CuInTe2 (I-42d) | GW (G₀W₀@r2SCAN) | calculated least direct gap: 0.96 eV | calculated band gap with spin-orbit coupling: 0.78 eV | calculated least direct gap with spin-orbit coupling: 0.78 eV [lab value: band gap 1.0 eV, band gap 0.95 eV (chalcopyrite, 298 K)]
PbYb (P4/mmm) | DFT-r2SCAN | electron phonon coupling lambda: 0.26 | three lowest branches share of lambda: 67 % | superconducting temperature: 0.00 K | superconducting temperature anisotropic: 0.00 K | Sommerfeld coefficient with phonon enhancement: 3.9 mJ/(K² mol of formula units) | states of both spins at Fermi level: 0.65 per eV per atom
InCo3Ti2 (P-3m1) | r2SCAN with spin–orbit coupling | magnetic anisotropy constant: -0.044 MJ/m³ | magnetic anisotropy energy: -0.0076 meV per magnetic atom
InPtAu2 (P4/mmm) | DFT-r2SCAN | field gradient Vzz (Au): -13.1 ×10²¹ V/m² | field gradient's asymmetry (Au): 0.79 | quadrupole coupling size (Au): 173 MHz | highest NQR line (Au): 94.9 MHz | field gradient Vzz (Pt): -7.61 ×10²¹ V/m² | field gradient's asymmetry (Pt): 0.00
RhLaSr2 (P4/nmm) | DFT-r2SCAN | plasma frequency: 2.13 eV | rms Fermi velocity: 3.64 ×10⁵ m/s | resistivity times mean free path: 44.2 ×10⁻¹⁶ Ω m² | lowest plasma frequency: 0.56 eV | highest plasma frequency: 2.58 eV | resistivity times mean free path along best axis: 30.3 ×10⁻¹⁶ Ω m²
Ba3Sr3Sb2N2 (P63/mmc), K on Ba's site, in the growth that favours it most | r2SCAN+rVV10 with HSE06 band edges | formation energy with Fermi level in mid gap: 0.56 eV
yttrium scandate (YScO3) (P63cm), Sc-on-Y antisite (ScY), 4b site (1/3, 2/3, 0.04), under the growth conditions most favorable for the defect | r2SCAN with HSE06 band edges | formation energy with Fermi level at valence band top (charge +1): -0.18 eV
PuLiNS (R-3m) | DFT-r2SCAN | mean Bader basin volume (Li): 3.4 Å³ | mean Bader basin volume (Pu): 17.6 Å³ | mean Bader basin volume (N): 13.3 Å³ | mean Bader basin volume (S): 30.5 Å³
BaSi4O9 (P321), O self-interstitial (O_{i}), in the growth regime where the defect forms most readily | r2SCAN with HSE06 band edges | formation energy with Fermi level at valence band top (charge +2): 0.90 eV
Co3Fe2Mn (P4/mmm) | r2SCAN with spin–orbit coupling | orbital moments (spins along c, Mn): 0.012 μB | orbital moments (spins along c, Fe): 0.049 μB | orbital moments (spins along a, Mn): 0.013 μB | orbital moments (spins along a, Fe): 0.049 μB
PtRhMn2 (I4/mmm) | r2SCAN with spin–orbit coupling | magnetic anisotropy constant: -2.40 MJ/m³ | magnetic anisotropy energy: -0.42 meV per magnetic atom
SrInAs (Pnma), holes | r2SCAN with spin–orbit coupling (remark: The undoped crystal's own electrons and holes change the coefficient by 10 μV/K or more up to 10²⁰ per cm³ at 300 K, up to 10²⁰ at 600 K and up to 10²⁰ at 900 K, and the second set's often at heavier doping and lower temperature too. Those values, of which some even have their sign reversed, hang on the overlap, and on giving electrons and holes the same relaxation time. r2SCAN can close a real gap. HSE06 gives these bands no gap) | Seebeck coefficient at 600 K (doping 1e+18 per cm³): -6 μV/K | Seebeck coefficient at 600 K (doping 1e+19 per cm³): -5 μV/K
Sc8Ni2Au (C2/m) | DFT-r2SCAN | quadrupole coupling size (Au): 298 MHz | highest NQR line (Au): 158 MHz
Au2AgNi (P4/mmm) | DFT-r2SCAN | field gradient Vzz (Au): 3.78 ×10²¹ V/m² | field gradient's asymmetry (Au): 0.00 | quadrupole coupling size (Au): 50.1 MHz | highest NQR line (Au): 25.0 MHz
tetragonal MgSiAs2(001)/tetragonal AlInAs2(001) [zincblende (100)] interface, coincidence cell 2 | r2SCAN+rVV10 | interface dipole: -0.28 eV
Zn2Y2Ca (P4/mbm) | DFT-r2SCAN | field gradient Vzz (Zn): 3.25 ×10²¹ V/m² | field gradient's asymmetry (Zn): 0.60 | quadrupole coupling size (Zn): 9.59 MHz | highest NQR line (Zn): 2.71 MHz
Mn2Pt9Ga (P4/mmm) | r2SCAN with spin–orbit coupling | magnetic anisotropy constant: 0.98 MJ/m³ | magnetic anisotropy energy: 0.55 meV per magnetic atom | magnetic anisotropy field: 4.1 T | magnetic hardness parameter: 1.85 | bound on the energy product: 71 kJ/m³
marcasite-type iron diselenide, mobile electrons | HSE06 with spin–orbit coupling | Seebeck coefficient at 600 K (doping 1e+18 per cm³): -598 μV/K | Seebeck coefficient at 600 K (doping 1e+19 per cm³): -401 μV/K | Seebeck coefficient at 600 K (doping 1e+20 per cm³): -217 μV/K | Seebeck coefficient at 600 K (doping 1e+21 per cm³): -121 μV/K
Rh2Pt9Au (P4/mmm) | r2SCAN with spin–orbit coupling | magnetic anisotropy constant: 1.45 MJ/m³ | magnetic anisotropy energy: 0.83 meV per magnetic atom | magnetic anisotropy field: 9.6 T | magnetic hardness parameter: 3.57 | bound on the energy product: 29 kJ/m³
ScBa3Te5 (P63/mcm), holes | r2SCAN with spin–orbit coupling (remark: The undoped crystal's own electrons and holes change the coefficient by 10 μV/K or more up to 10²⁰ per cm³ at 300 K, up to 10²¹ at 600 K and up to 10²¹ at 900 K, and the second set's often at heavier doping and lower temperature too. Those values, of which some even have their sign reversed, hang on the overlap, and on giving electrons and holes the same relaxation time. r2SCAN can close a real gap. HSE06 gives these bands no gap) | Seebeck coefficient at 300 K (doping 1e+18 per cm³): -3 μV/K | Seebeck coefficient at 300 K (doping 1e+19 per cm³): -3 μV/K | Seebeck coefficient at 300 K (doping 1e+20 per cm³): -3 μV/K | Seebeck coefficient at 300 K (doping 1e+21 per cm³): 0 μV/K
CeCrOSe2 (C2/m) | DFT-r2SCAN | field gradient Vzz (O): 3.09 ×10²¹ V/m² | field gradient's asymmetry (O): 0.10 | quadrupole coupling size (O): 1.91 MHz | highest NQR line (O): 0.573 MHz
a-As0.24Te0.76 | r2SCAN with HSE06's shift | calculated Tauc gap: 0.815 eV | refractive index at 1550 nm: 4.102
BaInIO6 (P312) | DFT-r2SCAN | rms displacement along one axis at 0 K (Ba): 0.039 Å | rms displacement along one axis at 0 K (In): 0.035 Å | rms displacement along one axis at 0 K (I): 0.031 Å | rms displacement along one axis at 0 K (O): 0.059 Å
Bi2LuO4Br (P4/mmm) | DFT-r2SCAN | hole Frohlich coupling: 2.78 | hole polaron binding: 128 meV | hole polaron mass: 2.0 m_e
ordered Ba0.5Ca0.5Al (C2/m) | DFT-r2SCAN | formation energy: -0.24 eV per atom
ZrSi2O6 (C2/c), Co on Zr's site | r2SCAN with HSE06 band edges (remark: further charges may be stable) | transition level above valence band (+1/0): 0.57 eV
Ga2Pd8Ni (C2/m) | DFT-r2SCAN | quadrupole coupling size (Ga): 15.5 MHz | highest NQR line (Ga): 8.47 MHz
a-Sb–Se (20 at.% Sb and 80 at.% Se) | a learned potential (remark: the network and its density may be an artifact of the potential) | mean coordination: 2.261
Cr5GaS8 (Cm) | DFT-r2SCAN | Curie temperature: 83 K | Curie Weiss temperature: -56 K | spin wave stiffness: 139 meV Å² | exchange stiffness: 0.65 pJ/m
InGa3N4 (P3m1) | HSE06 with spin–orbit coupling | undoped Seebeck coefficient (900 K): -797 μV/K
ZnPdCoHf (F-43m) | DFT-r2SCAN | Curie Weiss temperature: 165 K
Fe3Ta2Y (P4/mmm) | r2SCAN with spin–orbit coupling | magnetic anisotropy constant: 1.78 MJ/m³ | magnetic anisotropy energy: 0.35 meV per magnetic atom